Zn2In2S5 (P63mc): calculated and measured properties

Lattice constant a
- calculated, PBE+D3(BJ): 3.872 Å
- experiment: 3.85 Å (IIa, 300 K)

Band gap
- calculated, r²SCAN+D3(BJ): 0.43 eV
- calculated, HSE06: 0.86 eV
- calculated, PBE+D3(BJ): 0.18 eV
- calculated, DD-r²SCANH with spin-orbit coupling: 1.06 eV
- calculated, r²SCAN+rVV10: 0.38 eV
- experiment: 2.65 eV (optical gap, hexagonal, 77 K, from fundamental absorption edge)
- experiment: 2.61 eV (powder, diffuse reflectance)
- experiment: 2.5 eV (optical gap, hexagonal, 300 K, from fundamental absorption edge)

Lattice constant c
- calculated, PBE+D3(BJ): 30.25 Å
- experiment: 30.85 Å (hexagonal, polytype II_a)